Simulation summary

As measured, LaCrO3 (Pnma) has an ordered moment of 2.8 μB (powder, for Cr, neutron diffraction). Within r2SCAN+rVV10, lanthanum orthochromite (R-3c, #167) is found to have a maximum atom-resolved spin moment of 2.741 μ_B.
Within HSE06+D3, Ga4S4TeSe (Cm, #8) (fixed Al4S4TeSe cell) is found to have a ⟨dNN⟩ of 2.331 Å and an average distance from the Ga site to its first coordination shell of 2.369 Å.
Within MS0, NbMoMgC (P-3m1, #164) (fixed NbMoInC cell) is found to have an average DOS within approximately ±0.2 eV of the Fermi level of 0.591 states/eV per atom.
ordered Ti0.5Zr0.5O2 (C2/m, #12) (-1.5% strain applied along the [001] axis) was studied in rigid-ion Morse (force field), where its cell volume per atom equals 13.5 Å^3/atom.
TiNiGe (P-62m, #189) (under 5 GPa) was studied in DFT-r2SCAN, where its average DOS within approximately ±0.2 eV of the Fermi level equals 0.584 states/eV per atom.
Within DFT-PBEsol, Ta3WC4 (Pm-3m, #221) is found to have an E_form of -0.46 eV atom⁻¹.
Within DFT-PBEsol, ZrAgGe2 (P4/nmm, #129) is found to have an E_form of -0.47 eV atom⁻¹.
VRe (P21/m, #11) was studied in SOGGA, where its E_form equals -0.27 eV atom⁻¹.
Within DFT-r2SCAN, ordered PbGe0.75Sn0.25 (Cmm2, #35) is found to have an average DOS within approximately ±0.2 eV of the Fermi level of 0.234 states/eV per atom.
Within DFT-r2SCAN, PtPdSi2 (P21/m, #11) ((010)-plane biaxial strain: +3.6%) is found to have a longest center-to-vertex distance in the Pd coordination polyhedron of 2.969 Å and a strain component in the direction normal to (010) of -4.557 %.
Within PET-MAD-S 1.6 (machine-learned potential), BaAg2AlS4 (I-42m) (remark: without LO-TO splitting) is found to have an ω_max(Γ) of 433 cm⁻¹.
Within DFT (LDA), ordered Sn0.75Ge0.25Te (P2/c, #13) (+3% strain applied along the [001] axis) is found to have an optical reflectivity at a wavelength of 589 nm of 72.78 %, a refractive index at 589 nm of 3.292, an extinction coefficient k at 589 nm of 5.472, a refractive index at 193 nm of 1.363 and an extinction coefficient k at 193 nm of 1.890.
Mn2CoIn (F-43m, #216) ((001)-plane biaxial strain: +2.4%) was studied in PET-OMat-S (machine-learned potential), where its cell volume per atom equals 14.5 Å^3/atom.
Within Hartree-Fock, Sb2SeO6 (Ccce, #68) is found to have a median energy of optical transitions of 14.45 eV.
As measured, Sr2Nb2O7 (Cmc21) has a = 3.933, b = 26.726, c = 5.683 Å (on the paper's own axes) and a density of 5.1 g/cm³ (X-ray density). Within DFT-r2SCAN, Sr2Nb2O7 (Cmc21) is found to have a cell parameter a of 3.964 Å, a b lattice parameter of 26.90 Å, a cell parameter along the c axis of 5.737 Å, a density of 5.135 g/cm3, a ⟨dNN⟩ of 2.013 Å and a smallest first-neighbour distance of strontium of 2.469 Å.
Within PET-OMat-S (machine-learned potential), InPSTe2 (Imm2, #44) (under 0.5 GPa) is found to have a cell volume per atom of 27.6 Å^3/atom.
Within optPBE-vdW, Cs2SrBe2F8 (R-3m) is found to have a computed band gap of 7.01 eV.
Mg3Cd2ZnSe6 (P3m1) was studied in SG4, where its hole conductivity effective mass (directional harmonic mean) equals 0.396 m_e, its Hill shear modulus equals 14.70 GPa, its Young's modulus (Voigt–Reuss–Hill average) equals 40.24 GPa, its elastic stiffness coefficient c11 equals 71.28 GPa and its elastic stiffness coefficient c12 equals 42.93 GPa.
Within SCAN+rVV10, In2Al4N5Sb (P3m1, #156) is found to have an average DOS within approximately ±0.4 eV of the Fermi level of 0.113 states/eV per atom.
C4H7BrINTe2 (Cc) (at 9 GPa) was studied in MS-B86bl, where its computed band gap equals 1.38 eV.
silver indium ditelluride (Amm2, #38) was studied in DFT (LDA), where its average DOS within approximately ±0.4 eV of the Fermi level equals 0.236 states/eV per atom.
Within WC, Rb2Al2Se3S (P1, #1) (under 1 GPa) is found to have a computed smallest direct gap of 2.787 eV.
Within DFT-PBEsol, Mg2C3 (Pnnm) (-1% biaxial strain in the (001) plane) is found to have a computed band gap of 1.68 eV.
Cr6InP (Pm-3, #200) was studied in DFT-r2SCAN (remark: doubtful), where its ⟨dNN⟩ equals 2.137 Å and its mean distance between the indium site and the 12 closest atoms equals 2.658 Å.